## In2GaAlSb4 (space group Pmm2)
DFT (r2SCAN) results
formation energy from the elements: -0.2 eV per atom

## ordered InTe0.25Se0.375S0.375 (space group P3m1, No. 156)
PBE+D3(BJ) results
formation energy from the elements: -0.4 eV per atom

## PtNbS4 (space group C2/m, No. 12)
PET-MAD-S 1.6 (machine-learned potential) results
remark: doubtful: it includes the strain energy of another functional's geometry
formation energy from the elements: -0.7 eV per atom

## δ′-NbN, initial space group P63/mmc, form 2
DFT-PBEsol results
mean density of states in a window of roughly ±0.2 eV centred on EF: 0.207 states/eV per atom
average electron speed at the Fermi level: 4.702 10⁵ m/s
E − E(P63/mmc, form 1): -173.2 meV atom⁻¹

## Si3GeSn2 (space group I-4m2, No. 119), sheared by +2.25% between the [001] and [110] axes
MACE-MPA-0 (machine-learned potential) results
energy relative to the unstrained structure: 1.400 meV atom⁻¹
τ_shear: 0.783 GPa

## InB5P6 (space group Amm2, No. 38)
DFT-PBE results
remark: doubtful: it includes the strain energy of another functional's geometry
formation energy from the elements: 0.3 eV per atom

## Mn2Ni2W2O9 (space group P-3c1)
PBE+U results
formation energy from the elements: -1.8 eV per atom

## Zn7S2Se5 (space group R3m, No. 160), uniaxial strain ε = +2.25% along [0001]
Stillinger-Weber (force field) results
cell volume per atom: 22 A^3/atom

## HgF2 (space group P42/mnm, No. 136)
DFT (LDA) results
remark: doubtful: it relaxed to a cell whose proportions differ from the given one's by over 8%
cell volume per atom: 16 A^3/atom
measured: HgF2 (Fm-3m): volume = 14.17 Å³/atom (diffraction)

## FeCo3S8 (space group R-3), +1% biaxial strain in the (0001) plane
DFT-PBE results
strain perpendicular to the (0001) plane: -0.674 %

## EuGeN2 (space group P3m1, No. 156), uniaxial strain ε = +2.4% along [1-100]
DFT-PBEsol results
unit-cell edge length a: 3.529 Å
cell length c: 5.823 Å
mass density: 6.784 g/cc
average nearest-neighbor distance: 1.986 Å
shortest N–X distance (X in the first shell): 1.810 Å
distance from N to its farthest first-shell neighbor: 2.139 Å

## ScGa2AlO6 (space group Cm), +1.5% biaxial strain in the (100) plane
MACE-MPA-0 (machine-learned potential) results
cell volume per atom: 11 A^3/atom

## Ba6EuF12Cl2 (space group P-6)
PBE+U results
formation energy from the elements: -4.0 eV per atom

## Li9P2N (space group R-3m), -3% biaxial strain in the (10-10) plane
DFT-PBEsol results
cell volume per atom: 15 A^3/atom

## ordered Cd0.5Zn0.5Se0.5Te0.5 (space group R3m, No. 160), +1.2% (10-10) biaxial strain
Stillinger-Weber (force field) results
remark: without LO-TO splitting
top zone-centre optical mode: 300 1/cm

## ordered Cd0.5Hg0.5S0.5Te0.5 (space group P3m1, No. 156), [0001] axis strained by +1%, remaining dimensions unchanged
SevenNet-0+D3(BJ) (machine-learned potential) results
lowest q = 0 optical phonon frequency ν_opt (minus sign if imaginary): 22.86 1/cm

## Al2LuLaO6 (space group I-42m, No. 121), ε_biax = +3% in the (001) plane, all other strains zero
mBJ results
remark: doubtful
directionally averaged hole effective mass (harmonic mean): 3.140 m₀

## GeBiSbSe4 (space group I-4m2)
DFT (LDA) results
cell volume per atom: 26 A^3/atom

## LaIrSi3 (space group I4mm), -3% biaxial strain in the (001) plane
PET-OMat-S (machine-learned potential) results
cell volume per atom: 18 A^3/atom
measured: unstrained LaIrSi3 (I4mm): volume = 17.99 Å³/atom (diffraction)

## Zn2CoTe3 (space group Imm2, No. 44)
DFT-PBE results
mean density of states in a window of roughly ±0.2 eV centred on EF: 0.346 states/eV per atom
spin polarisation near the Fermi level: -14.31 %
maximum site-projected spin moment: 1.980 μB

## Pt2IrPd3Ge3 (space group Pm, No. 6), -3% (010) biaxial strain
DFT-PBE results
mean density of states in a window of roughly ±0.2 eV centred on EF: 0.287 states/eV per atom

## ZrTiCN (space group P4/mmm, No. 123), uniaxial strain ε = -1.5% along [100]
DFT (r2SCAN) results
cell length c: 4.445 Å
mass density: 6.070 g/cc
average nearest-neighbor distance: 2.222 Å
shortest N–X distance (X in the first shell): 2.222 Å
distance from N to its farthest first-shell neighbor: 2.254 Å
mean ε_trans: 0.310 %

## hexagonal HfB2, uniaxial strain ε = +3% along [0001]
DFT-PBEsol results
mean ε_trans: -0.534 %

## ordered GaAs0.75P0.25 (space group P-43m, No. 215)
SevenNet-0 (machine-learned potential) results
empirical Vickers hardness estimate: 4.365 GPa
polycrystalline P-wave velocity: 4.601 km/s
transverse elastic wave velocity in the polycrystal: 2.444 km/s
elastic Debye temperature θD: 286.2 K